DFT results

According to DFT-PBE, ordered W₀.₁₂₅Mo₀.₈₇₅ [No. 10] has a shortest Mo–neighbor distance in the first coordination shell of 2.738 Å and a maximum first-shell Mo–neighbour separation r_max of 2.744 Å.

At the PET-MAD-S 1.6+D3(BJ) (machine-learned potential) level, YAuS₃ [No. 15] shows a volume of 22.6 A^3/atom.

At the r2SCAN+D3(BJ) level, TiSnS₂Se₂ [No. 156] shows a directionally averaged hole effective mass (harmonic mean) of 0.202 m₀.

According to rev-vdW-DF2, WMoSeTe₃ [No. 156] (-3% biaxial strain in the (0001) plane, other dimensions held) has an average distance from each atom to its closest neighbor of 2.656 Å, a shortest Se–neighbor distance in the first coordination shell of 2.543 Å and a maximum first-shell Se–neighbour separation r_max of 2.543 Å.

According to MACE-MPA-0 (machine-learned potential), LiPd4PBi2 [P4/mmm] has a volume of 24.6 A^3/atom.

According to DFT-PBEsol, Ge [P43212] (+2.4% uniaxial strain along [110]) has a lowest optical-branch frequency at the BZ center (negative for an imaginary mode) of 49.25 cm^-1.

According to r2SCAN+D4, CuAu-ordered Al₀.₅Ga₀.₅As [No. 115] has a volume of 22.6 A^3/atom.

At the DFT-PBE level, Zn₆S₃SeTe₂ [No. 156] (+1.6% biaxial strain in the (0001) plane, other dimensions held) shows a computed Eg (direct) of 0.622 eV.

According to DFT-PBEsol, Ge3Si [P3m1] (-1.5% uniaxial strain along [0001]) has a volume of 21.7 A^3/atom.

According to DFT-PBE, Li₂Co₃NbO₈ [No. 186] (+2.4% uniaxial strain along [11-20]) has a volume of 9.7 A^3/atom.

According to GW (G0W0 from PBE), MoSSe [No. 187] (+3.6% biaxial strain in the (0001) plane) (remark: doubtful) has a computed Eg (direct) of 1.349 eV.

According to MACE-MPA-0 (machine-learned potential), PbGa₂ZrO₆ [No. 155] (remark: without LO-TO splitting) has a maximum zone-center phonon frequency (no LO-TO splitting) of 674 cm^-1.

At the PBE+D3(BJ) level, ordered W₀.₇₅Mo₀.₂₅Se₂ [No. 44] (+2% biaxial strain in the (010) plane) shows a maximum first-shell W–neighbour separation r_max of 2.549 Å and a relative change in the (010) interplanar spacing of -0.756 %.

According to PET-MAD-S 1.6 (machine-learned potential), InGaAl₃Sb₅ [No. 44] has a bulk modulus B of 49 GPa.

According to DFT-PBE, GdScTe₂ [No. 166] (-1.6% uniaxial strain along [1-100]) has a total magnetic moment per atom of 1.69 μB per atom.

According to DFT-r2SCAN, bcc elemental antimony has a volume of 26.9 A^3/atom. Measurements on Sb (R-3m) find a volume of 29.96 Å³/atom (4 K, diffraction).